Formula & Space group & Case & Functional & Remark & Result & observed \\
\hline
Ag$_2$GaAlS$_4$ & I$\bar{4}$, #82 & - & PBEsol & - & elastic constant C13 63.84 GPa; elastic constant C33 86.93 GPa; elastic constant C44 26.28 GPa; Poisson's ratio (Hill average) 0.367; longitudinal speed of sound in a polycrystal 4.823 km/s; transverse speed of sound in a polycrystal 2.212 km/s & - \\
Rb$_2$Te$_5$ & C2/m, #12 & - & MS2 & doubtful: it includes the strain energy of another functional's geometry & formation energy -0.6 eV/atom & - \\
HfSnPt$_2$Se$_8$ & P2/m, #10 & +2.4% axial strain in the [100] direction & rVV10 & - & volume 24 Å³/atom & - \\
Ca$_4$Po$_3$Te & Pm$\bar{3}$m, #221 & +2.4% biaxial strain parallel to (001) & PBEsol & - & lowest optical phonon at the zone centre (negative if imaginary) 38.19 cm⁻¹; mean electronic relative permittivity 7.555; long-wavelength refractive index (mean over directions) 2.749 & - \\
Mg$_3$Ga$_2$O$_6$ & R3m, #160 & - & LDA & doubtful: it includes the strain energy of another functional's geometry & formation energy -2.6 eV/atom & - \\
Hg4SSeTe2 & R3m & - & Stillinger-Weber (force field) & - & bulk modulus 49 GPa & - \\
PdAg & Pmmn, #59 & - & PBEsol & - & volume 16 Å³/atom & - \\
Ba$_2$SrAl$_2$O$_6$ & C2/m, #12 & - & PBEsol & - & lowest optical phonon at the zone centre (negative if imaginary) 22.28 cm⁻¹ & - \\
Nb$_3$Fe$_3$Ni$_3$In$_2$Ga & Imm2, #44 & - & HSE06 & doubtful: the cell isn't fully relaxed & calculated band gap 0.0 eV & - \\
Ba$_4$ZnCuO$_6$ & C2/m, #12 & - & HSE06 & - & magnetic moment 0.1 μB/atom & - \\
Cu$_2$InGaSe$_4$ & I$\bar{4}$, #82 & - & HSE06 & - & calculated band gap 1.1 eV & - \\
TiV$_2$ & I4/mmm, #139 & - & HSE06 & - & formation energy 0.0 eV/atom & - \\
Cs$_2$SrPb$_2$Se$_2$S$_2$ & C2/m, #12 & - & PBEsol & - & bulk modulus 19 GPa & - \\
Cu$_2$GaPSe$_4$ & I$\bar{4}$2m, #121 & - & PBEsol & doubtful: the cell is unstable against strain in DFT & elastic constant C11 84.81 GPa; elastic constant C12 63.33 GPa; elastic constant C13 59.05 GPa; elastic constant C33 62.93 GPa; elastic constant C44 -24.91 GPa & - \\
MgGeSe$_2$ & P6$_3$mc, #186 & - & HSE06 & - & calculated band gap 1.8 eV & - \\
Li5PO & P4/mmm & - & r2SCAN & - & hole mass (harmonic mean over directions) 0.396 m_e & - \\
Ir$_4$PdAuZn$_6$ & I4/mmm, #139 & +1% axial strain in the [001] direction & r2SCAN & - & density of states within about 0.4 eV of the Fermi level 0.433 states/eV per atom; energy relative to the unstrained cell 0.625 meV/atom; uniaxial stress, positive in tension 1.338 GPa & - \\
VCl$_2$ (vanadium(II) chloride) & C2/m, #12 & sheared by +3% between the [010] and [001] axes & HSE06+D3(BJ) & - & calculated band gap 4.1 eV & - \\
LuRu$_2$ & Fd$\bar{3}$m, #227 & - & SevenNet-l3i5 (machine-learned potential) & - & lowest optical phonon at the zone centre (negative if imaginary) 78.38 cm⁻¹ & - \\
Cu2InAlS4 & I-42m & -4.5% uniaxial strain along [001] & HSE06 & without LO-TO splitting & highest zone-center phonon 450 cm-1 & - \\
InAl$_3$PSb$_3$ & R3m, #160 & -1% axial strain in the [11$\bar{2}$0] direction & HSE06 & - & calculated smallest direct gap 0.973 eV; energy relative to the unstrained cell 0.794 meV/atom; uniaxial stress, positive in tension -0.900 GPa & - \\
RbKMgCl$_4$ & I4mm, #107 & - & HSE06 & - & calculated smallest direct gap 6.484 eV; hole mass (harmonic mean over directions) 2.300 m_e & - \\
orthorhombic copper germanium selenide & - & +1% biaxial strain parallel to (001) & PBEsol & - & calculated band gap 0.0 eV & unstrained Cu2GeSe3 (Imm2): band gap = 0.78 eV \\
ordered Ba$_{0.25}$Sr$_{0.75}$O & Pm$\bar{3}$m, #221 & - & PBEsol & - & volume 18 Å³/atom & - \\
ordered VGe$_{0.75}$Sn$_{0.25}$ & R3m, #160 & - & HSE06 & - & density of states within about 0.2 eV of the Fermi level 0.540 states/eV per atom & - \\
MnCoGa & I4mm, #107 & - & r2SCAN & - & bulk modulus 156 GPa & - \\
ordered In$_{0.4}$Al$_{0.6}$P & R$\bar{3}$m, #166 & - & PBEsol & - & density of states within about 0.2 eV of the Fermi level 0.423 states/eV per atom & - \\
AgGa$_2$AsSe$_2$ & I$\bar{4}$m2, #119 & - & LDA & without LO-TO splitting & highest zone-center phonon 271 cm-1 & - \\
Mg3ZnSeTe3 & Cm & +1.5% biaxial strain in the (100) plane, other dimensions held & HSE06 & - & mean distance to the nearest neighbour 2.670 Å; shortest distance from Se to its first shell of neighbours 2.552 Å; longest distance from Se to its first shell of neighbours 2.673 Å & - \\
BaPb$_2$V$_6$O$_{18}$ & C2, #5 & sheared by +1.5% between the [001] and [010] axes & r2SCAN & without LO-TO splitting & highest zone-center phonon 984 cm-1 & - \\
InGa$_3$P$_2$Sb$_2$ & R3m, #160 & - & rev-vdW-DF2 & doubtful: it includes the strain energy of another functional's geometry & formation energy -0.1 eV/atom & - \\
CoCuAl$_2$ & Fm$\bar{3}$m, #225 & lattice parameters set to IrCuAl$_2$ values & WC & - & density of states within about 0.2 eV of the Fermi level 0.581 states/eV per atom; mean Fermi velocity 5.110 10⁵ m/s; largest spin moment on one atom 0.000 μB & - \\